Calculated properties

In the lab, MgN2Si (Pna21) shows a smallest direct gap of 6.35 eV (film, optical transmittance). HSE06 hybrid DFT gives MgN2Si (space group Pmc21, No. 26) a calculated least direct gap of 4.75 eV.
PBE0 gives double perovskite AlO6Sr2Ta (space group Fm-3m, No. 225) a calculated least direct gap of 6.04 eV, a calculated band gap with spin-orbit coupling of 5.94 eV, a density of 6.76 g/cm³ and an energy above competing phases of -40 meV/atom.
HSE06 hybrid DFT predicts that C2H2B3N3 (space group R3m, No. 160) has a calculated least direct gap of 4.93 eV.
r2SCAN+U predicts that Na2NiO4Pb (space group C2/c, No. 15) has a calculated least direct gap of 1.44 eV.
HSE06 hybrid DFT gives Ti2Ta2O9 (space group C2/m) a calculated least direct gap of 3.87 eV, a density of 6.08 g/cm³ and an energy above competing phases of 11 meV/atom.
HSE06 hybrid DFT predicts that KP3Si2 (space group C2/c, No. 15) has a calculated least direct gap of 1.76 eV.
HSE06+D3 predicts that SrSnSeS2 (space group Pnma) has a calculated least direct gap of 1.47 eV, a calculated band gap with spin-orbit coupling of 1.40 eV, a density of 5.12 g/cm³ and an energy above competing phases of 11 meV/atom.
HSE06 hybrid DFT gives O13Pb4Sn2Ta2 (space group Imm2, No. 44) a calculated least direct gap of 3.02 eV.
HSE06 hybrid DFT gives AgCs2NbTe4 (space group Fddd, No. 70) a calculated least direct gap of 2.11 eV and a calculated band gap with spin-orbit coupling of 1.84 eV.
HSE06 hybrid DFT gives PbPoSn2Te2 (space group Pnma, No. 62) a calculated least direct gap of 0.78 eV.
r2SCAN+U predicts that CuO6Ta2 (space group P21/c, No. 14) has a calculated least direct gap of 1.96 eV.
SCAN predicts that Nb3O6Sc (space group P6322, No. 182) has a calculated least direct gap of 1.47 eV.